monoclinic ordered GaP0.5As0.5 (Cm, no. 8), -0.8% uniaxial strain along [001] by PBEsol → m_e* 0.16 m0
cubic Sn3Sb2 (Pn-3m, no. 224), +2% biaxial strain in the (001) plane, other dimensions held by PBEsol (remark: doubtful: the k-mesh, or the interpolation on it, may be too coarse) → density of states N(E) averaged over approximately E_F ± 0.2 eV 0.298 states/eV per atom
orthorhombic La2AuCuSe4 (Pma2, no. 28), -3.6% biaxial strain in the (001) plane by MACE-MPA-0 (machine-learned potential) → E(ε) − E(0) 14.76 meV/atom, average in-plane normal stress (+ tensile, − compressive) -2.582 GPa
Ga2O3 (P-3m1) by PBE (remark: without LO-TO splitting) → highest phonon wavenumber at q = 0 (without LO–TO splitting) 517 cm⁻¹ [experimental value: Ga2O3 (beta (monoclinic), C2/m): highest zone-centre phonon = 766.2 cm⁻¹ (single crystal, Raman spectroscopy)]
ZnCdTa2O7 (Imma) by PBEsol → reciprocal of the direction-averaged inverse hole effective mass 1.270 m0
hexagonal diamond silicon, +1.6% uniaxial strain along [0001] by HSE06 → calculated VBM–CBM gap 1.08 eV [experimental value: unstrained Si (4-layer polytype, P63/mmc): band gap = 1.2 eV (optical transmission)]
Ag3LiS2 (Ibam) by PBEsol → maximum first-shell bond length around lithium 2.419 Å
Cd4Te3Se (P-43m) by PBE → volume per atom 34.6 Å³ per atom